We ran DFT-PBEsol on the (110) surface plane of BeTe (beryllium telluride) (#216) (7.9 Å thick film) and found that its calculated band gap is 1.71 eV. Experiment gives bulk BeTe (zinc blende, F-43m) a band gap of 2.8 eV (300 K, indirect, optical reflection).
We ran DFT-PBEsol on the ordered Ge0.5Si0.5O2 (010) surface (#65) (12.3 Å thick film) and found that its calculated band gap is 2.37 eV.
When CuPt-ordered In0.5Ga0.5P is calculated with PBEsol+D3(BJ), the calculated band gap is 0.70 eV. When it is measured, the band gap is 1.85 eV (CuPt-ordered, 298 K, ordered alloy, smallest gap observed).
We ran r2SCAN+D4 on a freestanding sheet of ordered In0.5Ga0.5Se (#164) (3 monolayers) and found that its calculated band gap is 1.29 eV.
We ran revPBE on the rock-salt tantalum carbide (001) surface (#225) (4.4 Å thick film) and found that its calculated band gap is 0.00 eV.
We ran DFT-PBE on Mg2CdZnO4 (#8) and found that its calculated band gap is 1.19 eV.
We ran HSE06+D3(BJ)-ATM on BiSbSe2S (R3m) and found that its calculated band gap is 0.69 eV.
When the (11-20) surface plane of MgSnN2 (magnesium tin nitride) (#187) (5.6 Å thick film) is calculated with DFT (LDA), the calculated band gap is 0.00 eV. Experiment gives bulk MgSnN2 (alloy, Fm-3m) a band gap of 2.3 eV.
We ran DFT-PBE on the BiSb3SeTe5 (010) surface (#8) (8.5 Å thick film) and found that its calculated band gap is 0.93 eV.
We ran DFT-PBE on the Ni3In2Bi2 (110) surface (#12) (8.0 Å thick film) and found that its calculated band gap is 0.00 eV.
We ran HSE06@PBE on Cs2LaYZn2Te6 (#12) and found that its calculated band gap is 2.22 eV.
When TaNbTe5Se3 (#1) is calculated with DFT-r2SCAN, the calculated band gap is 0.00 eV.
When Na2TeO3 (sodium tellurite) (#150) is calculated with HSE06@PBE, the calculated band gap is 4.22 eV.
When Re3WS6Se2 (#156) is calculated with DFT-PBE, the calculated band gap is 0.00 eV.
We ran DFT-PBE on the (10-10) surface plane of zincite (zinc oxide) (11.2 Å thick film) and found that its calculated band gap is 0.95 eV. Experimentally, bulk ZnO (wurtzite, P63mc) has a band gap of 3.4 eV (300 K).
We ran revPBE on a (100) surface slab of ordered Hf0.5Ti0.5Si (≈7-Å-thick layer with the outermost Ti substituted by Nb, indices in the ordered crystal's lattice basis) and found that its calculated band gap is 0.00 eV.
When WMo2S3Se3 (#8) is calculated with PBE+D3(BJ), the calculated band gap is 0.72 eV.
When the HfTiN (100) surface (#31) (6.3 Å thick film) is calculated with BLYP, the calculated band gap is 0.00 eV.
When a freestanding sheet of Sn3PtSe8 (#12) (1 ML) is calculated with HSE06@PBE, the calculated band gap is 1.45 eV.
When a freestanding sheet of SrFI is calculated with DFT-r2SCAN, the calculated band gap is 5.25 eV.
We ran DFT (LDA) on the GaPb2Sn2 (100) surface (#13) (12.2 Å thick film) and found that its calculated band gap is 0.00 eV.
We ran DFT-HSE06 on the (110) surface plane of ZrNF (zirconium nitride fluoride) (#216) (5.5 Å thick film) and found that its calculated band gap is 3.69 eV.
We ran WC on InGa2P3 (#44) and found that its calculated band gap is 1.22 eV.
We ran DFT-PBE on a (110) film of Ni2HgSi (about 8 Å thick (on the ordered crystal's own axes), with In for the outermost Hg) and found that its calculated band gap is 0.00 eV.